First-principles data

According to HSE06@PBE, a 2D form of SSeW (space group Cm) (2L) (remark: doubtful) has an electron affinity of 3.49 eV.

At the LAK level, neutral antisite Al on the Cu sublattice in 2H-cuprous aluminate (pure-element reservoirs, 32-atom supercell) (remark: doubtful: it includes the strain energy of another functional's geometry) shows a defect formation enthalpy ΔHf of 0.29 eV.

At the r2SCAN level, a neutral Zn vacancy defect in defect chalcopyrite zinc indium selenide (35-atom supercell at -1% equibiaxial strain parallel to (001), pure elements as reservoirs) (remark: doubtful: it includes the strain energy of another functional's geometry) shows a defect formation enthalpy ΔHf of 3.59 eV.

According to LDA, the (111) surface of AuCu3-type YIn3 (space group Pm-3m) (10.7 Å film) has a vacuum work function of 3.96 eV.

According to PET-OMAD-S (machine-learned potential), the half-Heusler MgPtSb (110) surface (film thickness 9.0 Å) has a surface energy of 0.96 J m⁻².

When LaAlO3 (Pm-3m) is measured, the volume is 11.08 Å³/atom (diffraction). According to PBE, LAO (LaAlO3) (space group Imma) has a volume per atom of 11.1 Å^3/atom.

At the revPBE level, the Ag3Pd (100) surface (space group I4/mmm) (film thickness 10.3 Å) shows a density of states within about 0.2 eV of the Fermi energy of 0.288 states/eV per atom.

At the PBEsol level, ZnCd3TeSe3 (space group R3m) shows a heat of formation of -0.44 eV atom⁻¹.

At the WC level, Ta substituting for Nb (next to 6 N) in Nb3CN2 (space group P-6m2) (1 in 12) shows a density of states within about 0.4 eV of the Fermi energy of 0.388 states/eV per atom.

At the revPBE level, the (100) surface of rutile WO2 (space group P42/mnm) (5.0 Å film) shows a density of states within about 0.2 eV of the Fermi energy of 0.540 states/eV per atom.

At the PBE level, the (010) facet of tungsten diphosphide (WP2) (space group Cmc21) (film thickness 11.1 Å) shows a surface energy of 1.43 J m⁻².

At the PBEsol level, an In dopant on a Si site (site 2 of 2) in ordered Sn0.25Si0.75O2 (space group C2) (site fraction 1/6) shows a net spin magnetisation per cell of 1 Bohr magnetons and a maximum atom-resolved spin moment of 0.134 Bohr magnetons.

According to HSE06@PBE, a 2D form of ordered SnSe0.25S1.75 (space group P3m1) (2L) (remark: doubtful) has an electron affinity of 4.93 eV.

When undoped BN (hexagonal, P63/mmc) is measured, the band gap is 5.8 eV (direct). According to B3LYP, a neutral interstitial H atom in boron nitride (BN) (space group Fmm2) (24-atom supercell at +0.75% (010) epitaxial strain) (remark: doubtful: the moment doesn't fit the electron count, so bands are partly filled on this k-mesh) has a calculated widest DOS gap near the Fermi level EF of 4.030 eV, a calculated energy of the lowest unoccupied state relative to the highest occupied state of 0.000 eV, a net spin magnetisation per cell of 0.750 Bohr magnetons and a maximum atom-resolved spin moment of 0.033 Bohr magnetons.

At the PBE+D3(BJ) level, Br5Cd3Cl (space group Cm) shows a crystallographic density Dx of 4.996 g/cm^3, a mean NN distance of 2.739 Å, a lattice constant a of 6.882 Å, a unit-cell edge length b of 11.92 Å, a c-axis length of 6.665 Å and a conventional unit-cell parameter β of 110.1 deg.

In the lab, bulk AlP (F-43m) shows a band gap of 2.45 eV (300 K, indirect absorption edge). At the HSE03 level, the B3 aluminium phosphide (110) surface (film thickness 13.5 Å) shows a calculated electronic band gap of 1.61 eV.

At the PBE+D3(BJ) level, Al2CTe (space group R3m) (remark: doubtful: it includes the strain energy of another functional's geometry) shows a heat of formation of 0.06 eV atom⁻¹.

According to PBE, the (11-20) surface of GaAlO3 (space group R-3) (9.9 Å film) has a mean NN distance of 1.865 Å, a slab thickness between the outermost nuclei of 9.439 Å and a min. internuclear distance of 1.768 Å.

At the PBEsol level, an Ag dopant on a Li site in rock-salt lithium chloride (space group Fm-3m) (site fraction 1/27) shows an energy of substitution of 3.13 eV.

According to PBE, a thin film exposing the (100) face of nickel monosilicide (NiSi) (thickness: approx. 10 Å) has a density of states within about 0.2 eV of the Fermi energy of 0.421 states/eV per atom.

At the PBEsol level, a thin film exposing the (110) face of silver(I) chloride (AgCl) (~10 Å thick, outermost Ag replaced by Cu) shows a mean NN distance of 2.449 Å, a height difference Δz between the highest and lowest atoms of 7.452 Å and a distance from a substituent to the closest unsubstituted atom of the slab of 2.190 Å.

At the PBEsol level, the CLi2Sr2Te (100) surface (space group Pmn21) (film thickness 6.2 Å) shows an electron affinity of 2.90 eV.

At the PBEsol level, the AlIn2P3 (010) surface (space group Imm2) (film thickness 12.2 Å) shows a surface energy of 0.71 J m⁻².

According to LDA, neutral antisite Al on the Ga sublattice in AlGaIn2N4 (space group Pm) (pure-element reservoirs, 32-atom supercell) (remark: doubtful: it includes the strain energy of another functional's geometry) has a defect formation enthalpy ΔHf of -1.81 eV.